Computed values

| Compound | Space group | Case | Theory | Remark | Resistivity from phonons at 300 K (in the basal plane) [μΩ cm] | Resistivity from phonons at 300 K (along c) [μΩ cm] | Electron-phonon coupling constant λ | Electrons' mean free path at 300 K [nm] | experiment |
|---|---|---|---|---|---|---|---|---|---|
| Ta2VMo3 | P4/mmm | on the lattice of Ta2NbMo3 | r²SCAN | - | 7.549 | 9.482 | 0.400 | 9.846 | - |
| CaMg6Y | P-6m2 | - | r²SCAN | - | 20.59 | 23.00 | 0.315 | 7.826 | - |
| Hf3ZrRh2 | P4/mmm | on the lattice of Hf3TaRh2 | PBEsol | - | 28.40 | 59.71 | 0.624 | 3.938 | - |
| BaCaPdGa | R3m | - | r²SCAN | - | 62.79 | 100.7 | 0.652 | 3.317 | - |
| Zr2CSn | R-3m | on the lattice of Ti2CSn | PBEsol | - | 10.80 | 17.22 | 0.299 | 12.73 | - |
| Ti3TaC2As2 | P3m1 | - | r²SCAN | - | 46.59 | 53.97 | 0.533 | 3.821 | - |
| Ti2Ru4RhAl3 | P4mm | - | r²SCAN | - | 14.19 | 19.04 | 0.327 | 9.829 | - |
| Ti2AlC MAX phase | P63/mmc | - | r²SCAN | - | 8.377 | 32.77 | 0.161 | 15.70 | resistivity 22.7 μΩ cm (ceramic), resistivity 36 μΩ cm (295 K) |
| Ti2Ge | P-62m | - | r²SCAN | - | 93.65 | 16.39 | 0.230 | 6.751 | - |
| Cu3Al | I4/mmm | - | r²SCAN | - | 4.298 | 4.796 | 0.297 | 17.46 | - |
| Nb4V2C3 | P31m | - | r²SCAN | - | 32.68 | 26.44 | 0.209 | 9.537 | - |
| WNi2Cu | P4/mmm | - | r²SCAN | - | 9.387 | 9.491 | 0.227 | 10.97 | - |
| L10 PtPd | P4/mmm | - | PBEsol | - | 7.740 | 8.107 | 0.398 | 7.057 | - |
| Cu3Sb (tricopper antimonide) | P6_3/mmc | - | PBEsol | - | 18.90 | 14.26 | 0.372 | 9.105 | - |
| PtPdNi2Si2 | P3m1 | - | r²SCAN | - | 11.60 | 13.62 | 0.262 | 10.67 | - |
| YNiSi2 | R-3m | - | PBEsol | - | 12.57 | 17.52 | 0.259 | 11.36 | - |
| Pd2AuAl3 | P4/mmm | - | r²SCAN | - | 8.633 | 10.00 | 0.447 | 13.08 | - |
| ZrTaC2 | P-3m1 | - | PBEsol | - | 29.86 | 29.68 | 0.616 | 6.240 | - |
| Hf2TaNbN4 | P3m1 | - | r²SCAN | - | 64.10 | 63.98 | 0.368 | 5.207 | - |
| Co2Zn2Ge | P-3m1 | - | r²SCAN | - | 12.63 | 33.70 | 0.233 | 8.079 | - |
| fluorite-type CoSi2 | Fm-3m | +2% biaxial strain in the (111) plane, other dimensions held | PBEsol | - | 10.68 | 10.50 | 0.413 | 9.473 | unstrained CoSi2 (fluorite, Fm-3m): resistivity 15 μΩ cm (298 K, approximate) |
| Hf2Si | P63/mmc | - | PBEsol | - | 53.52 | 20.55 | 0.216 | 9.213 | - |
| Ta5WN6 | P-6 | - | r²SCAN | - | 43.94 | 50.90 | 0.474 | 4.999 | - |
| Nb2CSb | P63/mmc | on the lattice of Hf2CSb | r²SCAN | doubtful | 111.2 | 92.62 | 2.012 | 1.407 | - |
| W2InSi3 | P4mm | - | r²SCAN | - | 26.75 | 514.7 | 0.274 | 6.228 | - |
| SrCa2LiN | P4/mmm | on the lattice of SrCa2AgN | r²SCAN | - | 21.49 | 18.85 | 0.217 | 8.780 | - |
| Hf2GaAl3 | R-3m | - | r²SCAN | doubtful | 29.73 | 25.06 | 0.117 | 17.53 | - |
| TiNbPt6 | P4/mmm | - | r²SCAN | - | 45.58 | 62.60 | 0.489 | 3.781 | - |
| Zr2Ta2Au | I4/mmm | - | r²SCAN | - | 37.24 | 45.25 | 0.716 | 3.082 | - |
| Y3IrAg2 | P-3m1 | - | r²SCAN | - | 19.94 | 21.02 | 0.383 | 6.264 | - |
| Sr2LaCu | P4mm | on the lattice of Ca2LaCu | PBEsol | doubtful | 113.2 | 182.9 | 0.991 | 1.314 | - |
| alpha-Zr | P63/mmc | - | PBEsol | - | 54.10 | 43.85 | 0.737 | 3.042 | resistivity 40 μΩ cm (hexagonal, 273 K), resistivity 42.9 μΩ cm (298 K), electron–phonon coupling constant 0.41 (hcp, by McMillan's formula, Coulomb pseudopotential taken as 0.13) |